{"formula": "TaMoSi", "sg": "#189", "xc": "GGA-PBEsol", "C33 [GPa]": 359.8, "C44 [GPa]": 153.2, "Poisson's ratio (Hill)": 0.276, "longitudinal sound speed in the polycrystalline material [km s⁻¹]": 6.099, "polycrystalline transverse sound velocity [km s⁻¹]": 3.395, "elastic Debye temperature θ_D [K]": 456.1}
{"formula": "Lu3RhNi2", "sg": "P4/mmm", "xc": "vdW-DF2", "C33 [GPa]": 144.1, "C44 [GPa]": 35.58, "Poisson's ratio (Hill)": 0.331, "longitudinal sound speed in the polycrystalline material [km s⁻¹]": 3.622, "polycrystalline transverse sound velocity [km s⁻¹]": 1.821, "elastic Debye temperature θ_D [K]": 225.4}
{"formula": "MgTiPt6", "sg": "P4/mmm", "xc": "HSE", "C33 [GPa]": 334.0, "C44 [GPa]": 124.3, "Poisson's ratio (Hill)": 0.307, "longitudinal sound speed in the polycrystalline material [km s⁻¹]": 4.633, "polycrystalline transverse sound velocity [km s⁻¹]": 2.443, "elastic Debye temperature θ_D [K]": 330.2}
{"formula": "TaVC", "sg": "#157", "xc": "GGA-PBEsol", "C33 [GPa]": 461.1, "C44 [GPa]": 146.0, "Poisson's ratio (Hill)": 0.278, "longitudinal sound speed in the polycrystalline material [km s⁻¹]": 6.423, "polycrystalline transverse sound velocity [km s⁻¹]": 3.561, "elastic Debye temperature θ_D [K]": 513.7}
{"formula": "ScTiCu4GaAl", "sg": "#123", "xc": "GGA-PBEsol", "C33 [GPa]": 177.7, "C44 [GPa]": 91.47, "Poisson's ratio (Hill)": 0.304, "longitudinal sound speed in the polycrystalline material [km s⁻¹]": 5.638, "polycrystalline transverse sound velocity [km s⁻¹]": 2.994, "elastic Debye temperature θ_D [K]": 416.5}
{"formula": "IrRhZn4Si2", "sg": "#187", "xc": "GGA-PBEsol", "C33 [GPa]": 267.5, "C44 [GPa]": 55.91, "Poisson's ratio (Hill)": 0.314, "longitudinal sound speed in the polycrystalline material [km s⁻¹]": 5.338, "polycrystalline transverse sound velocity [km s⁻¹]": 2.779, "elastic Debye temperature θ_D [K]": 380.6}
{"formula": "AlB5N6", "sg": "#146", "xc": "GGA-PBEsol", "C33 [GPa]": 718.6, "C44 [GPa]": 247.1, "Poisson's ratio (Hill)": 0.184, "empirical Vickers hardness estimate [GPa]": 40.56, "longitudinal sound speed in the polycrystalline material [km s⁻¹]": 14.13, "polycrystalline transverse sound velocity [km s⁻¹]": 8.797}
{"formula": "lithium niobate-type MgTiO3", "xc": "GGA-PBEsol", "C33 [GPa]": 266.7, "C44 [GPa]": 74.72, "Poisson's ratio (Hill)": 0.289, "longitudinal sound speed in the polycrystalline material [km s⁻¹]": 8.530, "polycrystalline transverse sound velocity [km s⁻¹]": 4.649, "elastic Debye temperature θ_D [K]": 713.0, "expt.": "MgTiO3 (R-3): Debye temperature 687 K (from elastic constants, from the density and sound velocities measured by Liebermann); MgTiO3 (ilmenite structure, R-3): longitudinal speed of sound 8.38 km/s (polycrystal), transverse speed of sound 4.49 km/s (polycrystal)"}